DFT results

HfWTi2O8 (Pm), -4.5% uniaxial strain along [100] | SevenNet-0 (machine-learned potential) | ΔE vs. the undeformed cell 8.037 meV per atom | stress along the uniaxial loading direction (positive for tension) -4.739 GPa
C1 Ge1 Si2 (Cm), (010) biaxial strain, ε = +1% | GGA-PBEsol | maximum first-shell Ge–neighbour separation r_max 2.414 Å | relative change in the (010) interplanar spacing -1.045 %
Pt (Fm-3m) | PBE+SOC | N(E) within ~0.2 eV of E_F 1.658 states/eV per atom | average electron speed at the Fermi level 3.831 10⁵ m/s
PdS2 (Pbca), +0.8% biaxial strain in the (010) plane | PBE+D3(BJ) | maximum first-shell Pd–neighbour separation r_max 2.353 Å | relative change in the (010) interplanar spacing -0.229 %
Al1 Ga2 In3 P6 (Cm), uniaxial [100] strain of +2% | PBE0@PBE | calculated E_g^dir 2.199 eV
Al2 As1 Ga1 P2 (Imm2) | revPBE | calculated E_g^dir 1.689 eV
O1 P2 Sr4 (I4/mmm), same cell size and shape as Sr4As2O | GGA-PBE | single-crystal elastic constant C33 77.55 GPa | single-crystal elastic constant C44 26.17 GPa | Hill-averaged Poisson ratio 0.207 | polycrystalline longitudinal sound velocity 4.734 km s⁻¹ | polycrystalline transverse sound velocity 2.878 km s⁻¹ | Debye temperature Θ_D from the average sound velocity 311.7 K
orthorhombic CrVO4, uniaxial [001] strain of -1.5% | HSE | magnetic moment per atom 0.5 μ_B/atom
zinc-blende AlP (F-43m), (001) biaxial strain, ε = +0.8% | PBE+D3(BJ) | atomic volume 20 A^3/atom
polar orthorhombic HfO2 (Pca2_1), (001) biaxial strain, ε = +1% | SevenNet-0 (machine-learned potential) | atomic volume 11 A^3/atom; vs experimental value: unstrained HfO2 (P21/c): volume = 11.53 Å³/atom (diffraction)
Nb2Mo2SSe7 (P3m1) | GFN1-xTB (tight binding) | atomic volume 18 A^3/atom
Mg1 O4 Sn2 Zn1 (P4/nmm), at a pressure of 4 GPa | HSEsol | calculated E_g^dir 1.986 eV
Co1 Pd1 (R-3m) | AM05 | N(E) within ~0.2 eV of E_F 1.096 states/eV per atom | average electron speed at the Fermi level 3.532 10⁵ m/s | spin polarisation in the vicinity of the Fermi level -74.35 % | largest local spin magnetic moment μ_spin 1.863 Bohr magnetons | energy difference ΔE with respect to the P-6m2 phase 5.33 meV per atom; vs experimental value: Co1 Pd1 (phase not stated): ordered moment = 2 μB (for Co, neutron diffraction)
Al8 Cu3 Ir1 (C222), (001) biaxial strain, ε = +3% | GGA-PBE | atomic volume 16 A^3/atom
Ga1 In1 Se1 Te1 (P4/mbm) | GGA-PBEsol (remark: doubtful: it includes the strain energy of another functional's geometry) | E_form -0.3 eV per atom
scheelite CaWO4, (001) biaxial strain, ε = -3% | GGA-PBE | atomic volume 13 A^3/atom; vs experimental value: unstrained CaWO4 (I41/a): volume = 13.04 Å³/atom (298 K, diffraction)
orthorhombic TiNiSi (Pnma), (001) biaxial strain, ε = +3% | GGA-PBEsol | maximum first-shell Si–neighbour separation r_max 2.667 Å | relative change in the (001) interplanar spacing -1.983 %
Fe3 Ni4 Pt1 (R-3m), (0001) biaxial strain, ε = +1.5% | MACE-MPA-0 (machine-learned potential) | atomic volume 12 A^3/atom
Ba2SrTeO6 (R-3) | PET-MAD-S 1.6 (machine-learned potential) | atomic volume 16 A^3/atom
Ba1 Mn1 Sb2 (I4/mmm) | GGA-PBE (remark: not the ground state) | E_form -0.5 eV per atom
Fe1 O2 S1 Sr1 (P4/mmm) | GGA-PBE | magnetic moment per atom 0.7 μ_B/atom
Ge1 O4 Zr1 (Cmmm) | SevenNet-0 (machine-learned potential) (remark: without LO-TO splitting) | ω_max(Γ) 750 cm⁻¹; vs experimental value: Ge1 O4 Zr1 (I41/a): highest zone-centre phonon = 802 cm⁻¹ (powder, Raman spectroscopy)
Al1 As1 Ga1 Sb1 (R3m), (0001) biaxial strain, ε = +0.8% | GGA-PBEsol | relative change in the (0001) interplanar spacing -0.433 %
Al1 Cl12 K4 Ta1 (R-3m) | AM05 | directionally averaged hole effective mass (harmonic mean) 2.105 m_e